DFT results

r2SCAN+U+rVV10 run on CsI6SrTi in No. 1 finished: ΔH_f = -1.43 eV atom⁻¹
r2SCAN run on CoRh5Ir2 in I4/mmm (remark: metallic, and in good metals electrons carry most of the heat) finished: B/G ratio = 1.71, v_l = 5.90 km s⁻¹, transverse sound velocity = 3.38 km s⁻¹, average speed of sound = 3.76 km s⁻¹, Debye temperature θ_D = 469 K, theoretical minimum κ_L = 1.2 W m-1 K-1
r2SCAN run on Ac2CGe2Sc2 in No. 139 finished: ΔH_f = -0.90 eV atom⁻¹
r2SCAN run on RhIr2Zn5 in I4/mmm finished: 450 nm reflectance = 56 %, 550 nm reflectance = 58 %, 633 nm reflectance = 57 %, 650 nm reflectance = 57 %
r2SCAN run on AgAu5Zn2 in Pbam finished: mean ε2 over 800–2500 nm (interband only, no Drude term) = 27
r2SCAN+rVV10 run on GeKRbS2Se in No. 12 finished: principal EFG component V_zz at the Rb site = 3.41 ×10²¹ V/m², Rb-site field-gradient asymmetry parameter = 0.40, Rb quadrupolar coupling magnitude = 11.0 MHz, highest NQR transition frequency for Rb = 5.64 MHz, principal EFG component V_zz at the K site = -0.82 ×10²¹ V/m², K-site field-gradient asymmetry parameter = 0.95
r2SCAN run on La2Rh2Sn in No. 127 finished: La–Rh nearest-neighbor distance = 2.86 angstrom, Rh–Sn nearest-neighbor distance = 2.96 angstrom
r2SCAN+rVV10 run on PmS4TbTl2 in No. 10 finished: average Bader charge of Tl = 0.61 e, average Bader charge of Pm = 1.93 e, average Bader charge of Tb = 1.94 e, average Bader charge of S = -1.28 e
r2SCAN run on La6PdZn in I4/mmm finished: n(Zn 3d) per atom summed over filled states = 9.9, barycentre of the filled part of the Zn 3d band referenced to the Fermi energy = -7.26 eV
r2SCAN+rVV10 run on CrTe2Y6 in No. 189 finished: principal EFG component V_zz at the Cr site = 2.35 ×10²¹ V/m², Cr-site field-gradient asymmetry parameter = 0.00, Cr quadrupolar coupling magnitude = 8.54 MHz, highest NQR transition frequency for Cr = 4.27 MHz, principal EFG component V_zz at the Te site = -3.23 ×10²¹ V/m², Te-site field-gradient asymmetry parameter = 0.00
r2SCAN run on Mn3RuTa2 in No. 194 finished: average Bader charge of Ta = 0.83 e, average Bader charge of Mn = -0.09 e, average Bader charge of Ru = -1.40 e
r2SCAN run on Cu2InS2Se in No. 9 finished: plasma frequency = 2.55 eV, r.m.s. Fermi speed = 3.33 ×10⁵ m/s, electrical resistivity times electron MFP = 26.9 ×10⁻¹⁶ Ω m², ħω_p,min = 2.22 eV, largest principal plasma frequency = 3.01 eV, ρλ product along the best axis = 19.5 ×10⁻¹⁶ Ω m²
r2SCAN run on AgNiY in No. 63 (remark: metallic, and in good metals electrons carry most of the heat) finished: electronic thermal conductivity from the Wiedemann–Franz law at 300 K = 31 W m-1 K-1, B/G ratio = 2.65, v_l = 4.22 km s⁻¹, transverse sound velocity = 2.11 km s⁻¹, average speed of sound = 2.37 km s⁻¹, Debye temperature θ_D = 264 K, theoretical minimum κ_L = 0.66 W m-1 K-1
r2SCAN run on TiFeSi in Amm2 finished: mean atomic volume = 13.2 Å³/atom [lab value: TiFeSi (Ima2): volume = 13.23 Å³/atom (diffraction)]
r2SCAN+U run on MgO6Pb2Pu in No. 14 finished: energy above the hull (EAH) = 136 meV per atom, ρ_calc = 9.19 g/cm³
r2SCAN shifted to the HSE06 gap run on Ba2F2Se3V in No. 62 finished: refractive index along the a axis at 589 nm = 2.54, index of refraction along b at a wavelength of 589 nm = 2.53, refractive index along the c axis at 589 nm = 2.39
r2SCAN run on Co2CuSc2Zn5 in No. 127 finished: average Bader charge of Sc = 1.50 e, average Bader charge of Co = -0.73 e, average Bader charge of Cu = -0.22 e, average Bader charge of Zn = -0.26 e
r2SCAN+rVV10 run on FSeTl2 in No. 129 finished: mean atomic volume = 26.2 Å³/atom
r2SCAN+rVV10 run on Cu5Ge2Te7 in C2 finished: DOS at the Fermi level = 0.28 per eV per atom
r2SCAN run on AuCu2Ge in No. 62 finished: n(Ge 4p) per atom summed over filled states = 3.1, barycentre of the filled part of the Ge 4p band referenced to the Fermi energy = -4.20 eV
r2SCAN+rVV10 shifted to the HSE06 gap run on ZnGaAlTe2Se2 in C2 finished: refractive index n for 589 nm light polarised normal to (001) = 2.90, index of refraction along b at a wavelength of 589 nm = 2.90, refractive index along the a axis at 589 nm = 3.08
r2SCAN run on Au3GaSi in Cmcm finished: Au–Si nearest-neighbor distance = 2.39 angstrom, Au–Ga nearest-neighbor distance = 2.66 angstrom
r2SCAN+rVV10 run on ZrTeS2 in P21/m finished: conduction-band mass along the layers = 0.14 m_0, electron density-of-states effective mass = 0.57 m_0, effective DOS N_c (T = 300 K) = 1.1e+19 cm^-3, gap to the next-higher conduction band = 0.46 eV, effective hole mass = 0.45 m_0, in-plane hole mass = 0.34 m_0
r2SCAN run on MnRu2V in No. 123 finished: V 3d projected DOS at the Fermi level (states/eV per V atom) = 0.70, Mn 3d projected DOS at the Fermi level (states/eV per Mn atom) = 0.24, Ru 4d projected DOS at the Fermi level (states/eV per Ru atom) = 0.40